Simulation summary

## SrCaPd2In4Si2 (C2)
HSEsol results
average DOS within approximately ±0.2 eV of the Fermi level: 0.216 states/eV per atom

## tungsten titanium telluride (WTiTe4) (Cm)
LDA results
average DOS within approximately ±0.2 eV of the Fermi level: 0.661 states/eV per atom

## Co3CuNi4 intermetallic (Cm)
PET-OMat-S (machine-learned potential) results
cell volume per atom: 10.9 A^3/atom

## Br4 Cl2 Ga2 Pd1 (I4/mmm)
PET-OMAD-S (machine-learned potential) results
ΔHf: -0.49 eV per atom

## TaAu5 intermetallic (P4/mmm)
OFR2 results
cell volume per atom: 17.1 A^3/atom

## alpha-Bi2SeO5 (Aem2), +5.4% shear strain between [001] and [100]
r2SCAN+D3(BJ) results
hole effective mass (harmonic mean over directions): 2.260 m_0
strain energy Es: 3.363 meV/atom
shear stress: 1.254 GPa

## Ti3MoCo2 intermetallic (P-3m1)
r2SCAN results
ΔHf: -0.28 eV per atom

## AlB2-type NbB2 (P6/mmm), ε_biax = +2.4% in the (10-10) plane
MACE-MPA-0 (machine-learned potential) results
strain energy Es: 19.16 meV/atom
direction-averaged in-plane stress σip (positive for tension): 13.13 GPa

## Ge1 S4 Sc5 Se1 (C2/m), ε_biax = +3.6% in the (010) plane
HSE06 results
calculated electronic band gap: 0.00 eV

## Co1 Mn2 O4 S2 (Cm), +1.6% uniaxial deformation along [010]
rev-vdW-DF2 results
calculated electronic band gap: 0.00 eV

## V6MoFe intermetallic (P4/mmm)
PET-OMat-S (machine-learned potential) results
ΔHf: -0.09 eV per atom

## PSF3 (Pmn21), at 8 GPa
HSE06+D3 results
calculated direct band gap: 6.332 eV
hole effective mass (harmonic mean over directions): 1.315 m_0

## CrB-type MnB
HISS results
net spin moment: 1.35 μ_B/atom
lab value: saturation moment per atom 0.77 μB (10 K, vibrating-sample magnetometry)

## barium aluminum titanium oxide (BaAl2TiO6) (R3), R3 ordering, 67% unlike pairs
rigid-ion Morse (force field) results
cell volume per atom: 13.8 A^3/atom

## C10H6B2F4N4 (C2/m), pressure: 4 GPa
GW (G₀W₀@r2SCAN) results
calculated direct band gap: 6.340 eV

## NaCaHfNbO6 (F-43m), on the lattice of NaSrHfNbO6
r2SCAN results
electron effective mass: 0.53 m_0